MACE-MPA-0 (machine-learned potential) run on CoRuSi₄ (R-3m), at 3 GPa (remark: doubtful: it relaxed to a cell whose proportions differ from the given one's by over 8%) finished: volume = 13.8 Å³ per atom
PBEsol run on H₆ZnZr (R-3m), at 20 GPa finished: volume = 5.8 Å³ per atom
PET-OMAD-S (machine-learned potential) run on AsGaInP (Pmm2) finished: volume = 24.0 Å³ per atom
PET-OMAD-S (machine-learned potential) run on N₈Nb₅Ta₃ (Imm2), +1.2% uniaxial strain along [001] finished: volume = 10.5 Å³ per atom
PBE run on PtSiTi (F-43m), +0.5% uniaxial strain along [001] finished: volume = 17.1 Å³ per atom
PBEsol run on Lu2CuS4 (I4/mmm) finished: volume = 18.8 Å³ per atom
PET-OMat-S (machine-learned potential) run on Ag₃Al₂Ni₃ (Pmm2) finished: volume = 14.1 Å³ per atom
MACE-MPA-0 (machine-learned potential) run on Ge₃Ni₂Pd₂Si (Pm), -1.5% uniaxial strain along [100] finished: volume = 14.7 Å³ per atom
PBE run on Si₂TiV (Pmmm) finished: volume = 13.8 Å³ per atom
PBEsol run on Hg₂La (P6/mmm), -2% biaxial strain in the (0001) plane finished: volume = 25.0 Å³ per atom [experimental value: unstrained Hg2La (P6/mmm): volume 25.83 Å³/atom (diffraction)]
EAM (force field) run on FeCoPd (Imm2) finished: volume = 12.7 Å³ per atom
SevenNet-l3i5 (machine-learned potential) run on C₈Si₅Zr₃ (P3m1), -1% uniaxial strain along [0001] finished: volume = 12.7 Å³ per atom
r2SCAN run on GeSi (I-4m2) finished: volume = 16.9 Å³ per atom
PBEsol run on As₄Ge₃ (I-43d), +1.6% biaxial strain in the (001) plane finished: volume = 22.1 Å³ per atom
Stillinger-Weber (force field) run on zinc-blende CdS (F-43m), -1% biaxial strain in the (110) plane finished: volume = 24.5 Å³ per atom [experimental value: unstrained CdS (F-43m): volume 24.81 Å³/atom (diffraction)]
WC run on Cu₅Pt (C2/m), +0.5% uniaxial strain along [001] finished: volume = 12.1 Å³ per atom
CHGNet 0.3.0 (machine-learned potential) run on W4Mo3N7 (P-6m2), +1.2% biaxial strain in the (11-20) plane finished: volume = 10.4 Å³ per atom
PBEsol run on InN₅Sc₄ (C2/m) finished: volume = 11.5 Å³ per atom
PBE run on MoSi3C4 (Cm) finished: volume = 11.2 Å³ per atom
PBE+D3(BJ) run on SeTeW (P6₃mc) finished: volume = 21.9 Å³ per atom
GFN1-xTB (tight binding) run on O₈SiTi₃ (C2/m), -0.8% biaxial strain in the (001) plane finished: volume = 8.8 Å³ per atom
r2SCAN run on AuCl₆K₂Sb (Fm-3m) finished: volume = 29.5 Å³ per atom
PW91 run on NaSn2As2 (R-3m), -1.2% uniaxial strain along [1-100] finished: volume = 27.1 Å³ per atom [experimental value: unstrained NaSn2As2 (R-3m): volume 25.55 Å³/atom (diffraction)]
GFN1-xTB (tight binding) run on Mo₃S₈W (Pmm2) (remark: doubtful: it relaxed to a cell whose proportions differ from the given one's by over 8%) finished: volume = 17.6 Å³ per atom
PBE run on AlBN₄Sc₂ (Cm) finished: volume = 11.4 Å³ per atom
PET-OMat-S (machine-learned potential) run on HgTe (F-43m) finished: volume = 37.1 Å³ per atom [experimental value: volume 33.70 Å³/atom (diffraction)]
PBEsol run on In2Ga4As5Sb (P3m1), -2% uniaxial strain along [11-20] finished: volume = 25.4 Å³ per atom
optB88-vdW run on WMoS4 (P-6m2), -1% uniaxial strain along [11-20] finished: volume = 18.3 Å³ per atom
PBEsol run on Mg2SnSiO6 (R3), +3% uniaxial strain along [0001] finished: volume = 10.2 Å³ per atom
PBE run on Ba₂O₉SrTi₃ (Pmm2), -1% uniaxial strain along [100] finished: volume = 13.1 Å³ per atom
MACE-MPA-0 (machine-learned potential) run on O₈SiTiZr₂ (Cmmm) finished: volume = 11.2 Å³ per atom
PBE run on hafnium orthosilicate (HfSiO₄) (Cmmm) finished: volume = 10.3 Å³ per atom [experimental value: HfSiO4 (I41/amd): volume 10.73 Å³/atom (diffraction)]